formula & symmetry & case & functional & volume per atom [Å³/atom] & measured \\
\hline
wurtzite zinc monosulfide & P6₃mc & -1% (101̄0) biaxial strain & DFT (PBE) & 20 & unstrained ZnS (P63mc): volume 19.81 Å³/atom (diffraction) \\
orthorhombic KLaZr₂O₆ & Pmma & -0.75% (001) biaxial strain & CHGNet 0.3.0 (machine-learned potential) & 14 & - \\
rhombohedral TiBiMn₂O₆ & R3 & - & PET-OMat-S (machine-learned potential) & 12 & - \\
monoclinic SiSCl₂ & C2/m & - & rVV10 & 23 & - \\
rhombohedral Li₅NCl₂ & R3̄m & - & DFT (PBEsol) & 13 & - \\
trigonal CoNiCu & P3m1 & +0.75% (101̄0) biaxial strain & DFT-LDA & 10 & - \\
orthorhombic FePdNi & Imm2 & under uniaxial strain of -3% in the [010] direction & MACE-MPA-0 (machine-learned potential) & 13 & - \\
Na2F3 & R-3c & - & DFT (PBEsol) & 14 & - \\
cubic ordered BaSe₀.₇₅S₀.₂₅ & Pm3̄m & - & LAK & 37 & - \\
rhombohedral Zn₂Ga₂C₃ & R3m & - & PET-OMat-S (machine-learned potential) & 13 & - \\
trigonal LuTiSO₆ & P312 & - & DFT (PBE) & 11 & - \\
27R-carborundum & R3m & under uniaxial strain of -1.6% in the [112̄0] direction & PET-MAD-S 1.6 (machine-learned potential) & 10 & unstrained SiC (27-layer polytype, R3m): volume 10.34 Å³/atom (diffraction) \\
Cu2CdZnO4 & Cm & - & DFT (PBE) & 13 & - \\
orthorhombic Cu₃TaAs₂I₂ & Cmm2 & - & DFT (PBEsol) & 24 & - \\
monoclinic Co₃NiSi₈ & C2/m & under uniaxial strain of +1% in the [100] direction & PET-OMat-S (machine-learned potential) & 13 & - \\
Mo2Fe21C6 & Fm-3m & - & DFT (PBE) & 10 & - \\